DFT results

At the DFT-PBE level, Cd₄MgTe₅ (Imm2) shows a mean electron effective mass of 0.08 m_e.

At the DFT-PBEsol level, ScGa₂AlO₆ (R3) shows a mean electron effective mass of 0.36 m_e.

According to DFT-PBEsol, Cu₃Si (P6̄m2) has a density of 7.639 g/cm³, a mean distance to the nearest neighbour of 2.504 Å, a lattice constant a of 2.612 Å, a lattice constant c of 8.046 Å and a mean distance from the Si site to its 12 nearest neighbours of 2.553 Å.

According to DFT-PBEsol, Mg₂Zn₃O₅ (I4̄m2) has a hole mass (harmonic mean over directions) of 0.888 m_e.

At the GFN1-xTB (tight binding) level, In4Ga3AlN8 (P3m1) shows a bulk modulus of 87 GPa.

At the rev-vdW-DF2 level, CdI2-type CoBr₂ (NSP calculation) shows a lattice constant a of 3.568 Å, a lattice constant c of 5.757 Å, a density of 5.724 g/cm³ and a mean distance to the nearest neighbour of 2.461 Å. In the lab, CoBr2 (CdI2 type, P-3m1) shows a = 3.728 Å. In the lab, CoBr2 (P-3m1) shows a density of 4.9 g/cm³.

According to DFT-PBE, rutile GeO₂ (P4₂/mnm) ((001) in-plane biaxial strain of +2%) (remark: doubtful) has a static dielectric constant of 18.4. Measurements on unstrained GeO2 (P42/mnm) find a static permittivity of 14.5 (single crystal, in the basal plane, infrared reflectance).

At the PET-OMAD-S (machine-learned potential) level, rock-salt LaS (Fm-3m) shows a shear modulus (Hill average) of 29.36 GPa, a Young's modulus (Hill average) of 80.33 GPa, an elastic constant C11 of 200.1 GPa, an elastic constant C12 of 52.31 GPa, an elastic constant C44 of 14.02 GPa and a Poisson's ratio (Hill average) of 0.368.

At the DFT-PBEsol level, an isolated sheet of MnFeSSe (+1.2% in-plane uniaxial strain perpendicular to the shortest lattice vector) (remark: doubtful) shows a net magnetic moment of 0.30 μB/atom.

According to Tersoff (force field), GeSi₃ (P3m1) (at 0.5 gigapascals) (remark: without LO-TO splitting) has a highest zone-center phonon frequency of 522 cm-1. Experiment gives Si0.75Ge0.25 (diamond-type random alloy, Fd-3m) a highest zone-centre phonon of 502 cm⁻¹ (film, 300 K, Raman scattering).

According to DFT-HSE06, CdHgTe₂ (P4̄m2) has a theoretical smallest direct gap of 0.573 eV.

According to DFT-PBEsol, Ba₃SrTa₂O₉ (P6₃/mmc) ((101̄0) biaxial strain, ε∥ = -2.4%, ε⊥ = 0) has a hole mass (harmonic mean over directions) of 2.648 m_e, an energy relative to the unstrained cell of 13.88 meV/atom and a mean in-plane stress, positive in tension of -5.653 GPa.

At the DFT-PBEsol level, Mg₅ZnSe₆ (Cmmm) shows a lowest optical phonon at the zone centre (negative if imaginary) of -27.56 cm⁻¹.

According to PBE+D3(BJ), Mo₂S₃Se (P2₁/m) (+0.5% uniaxial strain parallel to [010]) (remark: doubtful) has a mean electron effective mass of 0.86 m_e.

According to DFT (LDA), Ga₂Se₂Te (R3̄m) (fixed Sb₂Se₂Te cell) has a density of states within about 0.2 eV of the Fermi level of 0.444 states/eV per atom.

According to HSE06@PBE, Cd₂SSe (I2₁2₁2₁) has a theoretical band gap of 1.58 eV.

At the PET-OMat-S+D3(BJ) (machine-learned potential) level, Sr₂BiAsO₆ (I4/m) ((001) in-plane biaxial strain of -1.5%) shows a volume of 13.5 Å³/atom.

According to DFT-r2SCAN, ZrRu6Si6 (P6/mmm) has a density of states within about 0.4 eV of the Fermi level of 0.708 states/eV per atom, a spin polarisation near the Fermi level of -8.32 % and a largest spin moment on one atom of 0.336 μB.

At the DFT-PBE level, Ba2TiSnO6 (Pmm2) (+2% biaxial strain in the (001) plane) shows a theoretical smallest direct gap of 1.936 eV.

According to DFT-PBE, ZrTi₃O₈ (Cm) has a lattice constant a of 10.70 Å, a lattice constant b of 3.871 Å, a lattice constant c of 7.722 Å, a density of 4.033 g/cm³, a mean distance to the nearest neighbour of 1.938 Å and a β of the conventional cell of 110.9 °.

According to DFT-PBE, Sr₂Ni₆Au₃ (R3̄c) has a volume of 17.6 Å³/atom.

At the DFT-HSE06 level, SiGe (P63mc) (-3% biaxial strain in the (11-20) plane) (remark: doubtful: the step to a band edge, which was taken from another method's bands, may not hold here) shows a theoretical band gap of 0.20 eV. Experimentally, Si0.5Ge0.5 (alloy, amorphous) has an optical gap of 1.43 eV (film, hydrogenated a-Si,Ge:H, about 50 at.% Ge, magnetron sputtered, Tauc plot).

According to DFT (LDA), Li₂N₂S₃O₃ (C2) (remark: doubtful: the gap is so narrow that the bands may be inverted) has a mean electron effective mass of 1.08 m_e.

At the DFT-PBEsol level, L10 NiFe (P4/mmm) shows a volume of 10.8 Å³/atom. As measured, it has a volume of 11.49 Å³/atom (diffraction).

At the DFT-HSE06 level, ScAlN₂ (C2/m) shows a theoretical smallest direct gap of 2.874 eV.

At the DFT-PBEsol level, Hf₃SiO₈ (Immm) shows a hole mass (harmonic mean over directions) of 1.711 m_e.

According to Vashishta (force field), cubic InP (F4̄3m) (-1% uniaxial strain parallel to [110]) (remark: without LO-TO splitting) has a highest zone-center phonon frequency of 324 cm-1. When InP (F-43m) is measured, the highest zone-centre phonon is 304 cm⁻¹ (at room temperature, by Raman scattering, on a single crystal).

At the DFT-PBE level, NiSnNb₂O₈ (C2/m) shows a volume of 14.0 Å³/atom.

According to rev-vdW-DF2, SiWO₅ (Pm) ((001) in-plane biaxial strain of +1.5%) (remark: doubtful) has a mean electron effective mass of 2.44 m_e.

According to DFT-PBEsol, an isolated sheet of GeBiSbTe₄ (biaxial in-plane strain ε = -0.5%) has a mean electron effective mass of 0.09 m_e.

At the DFT-PBE level, PbSnSSe (P4/mmm) (+2% uniaxial strain along [110]) shows a volume of 27.9 Å³/atom.

According to SevenNet-l3i5 (machine-learned potential), cubic CsO₄Cl (F4̄3m) ((111) in-plane biaxial strain of +3.6%) (remark: without LO-TO splitting) has a highest zone-center phonon frequency of 1008 cm-1.